As measured, In0.5Al0.5N (alloy, wurtzite, P63mc) has an optical gap of 2.56 eV (film, sputtered on sapphire, degenerate n-type 10^20-10^21 cm-3, Burstein-Moss shifted). At the LDA level, ordered In₀.₅Al₀.₅N (P3m1) shows a calculated band gap Eg of 1.1 eV.
At the PET-MAD-S 1.6 (machine-learned potential) level, the (11-20) surface of Ga2InAsSb2 (P3m1) (6.5 Å film) shows a surface formation energy of 0.5 J/m2.
According to MACE-MPA-0 (machine-learned potential), the (10-10) surface of NbSiC2 (P63mc) (11.0 Å film) has a surface formation energy of 1.5 J/m2.
In the lab, Pt2Si (I4/mmm) shows a volume of 15.49 Å³/atom (diffraction). According to PBE, Pt₂Si (I4/mmm) has a mean atomic volume of 16 Å^3/atom.
At the HSE06 level, the (010) surface of Ge3SSeTe (Cm) (4.0 Å film) shows an electron affinity of 3.8 eV.
According to r2SCAN, Se substituting for F in Ta2F (Fmmm) (1 in 12) has an average DOS within approximately ±0.4 eV of the Fermi level of 0.631 states/eV per atom.
Experimentally, GaP (P63mc) has a band gap of 2.19 eV (nanostructure, film, 10 K, photoluminescence excitation). At the PBE level, a (112̄0)-oriented surface of wurtzite GaP (9.6-Å-thick slab) shows a calculated band gap Eg of 1.6 eV.
According to HSEsol, a 2D sheet of ordered GaTe₀.₂₅Se₀.₇₅ (P2/m) (1 monolayer) has a calculated band gap Eg of 2.4 eV.
At the MACE-MPA-0 (machine-learned potential) level, a (001)-oriented surface of GeO₂ (Pa3̄) (9.5-Å-thick slab) shows a surface formation energy of 1.0 J/m2.
At the PBE level, GaAl₆As₇ (Cm) shows a lattice parameter a of 7.024 Å, a cell parameter along the b axis of 4.055 Å and a c of 23.29 Å.
According to PBEsol, Ge5Sn3 (Pm) has a lattice parameter a of 6.971 Å, a cell parameter along the b axis of 4.233 Å, a c of 7.337 Å and an angle β between the conventional lattice vectors a and c of 90.01 deg.
In experiments on BaTiO3 (P4mm), a = 3.994, c = 4.038 Å (tetragonal, phase stable 263-397 K). According to PBE, tetragonal BaTiO3 (P4mm) has a lattice parameter a of 3.985 Å and a c of 4.203 Å.